DFT results

| Formula | Space group | System | Theory | Result | expt. |
|---|---|---|---|---|---|
| h-boron nitride | P6₃/mmc, hexagonal | (0001) biaxial strain, ε = -1.5% | LDA | calculated minimum vertical band gap 3.552 eV | BN (hexagonal (h-BN), P63/mmc): smallest direct gap 6.4 eV (film, 300 K, photocurrent spectroscopy) |
| Cu2InScO4 | P-3m1 | - | HSE06 | calculated E_gap 1.53 eV | - |